Benchmark for Co2HfAl (Fm-3m)

Net moment
- calculated, DFT (r2SCAN): 0 μB/atom
- lab: 0.205 μB (saturation moment per atom)
- lab: 0.203 μB (saturation moment per atom, at 4.2 or 5 K)

Lattice constant a
- calculated, DFT (r2SCAN): 6.001 Å
- calculated, DFT-PBEsol: 5.964 Å
- lab: 6.045 Å
- lab: 6.019 Å (298 K)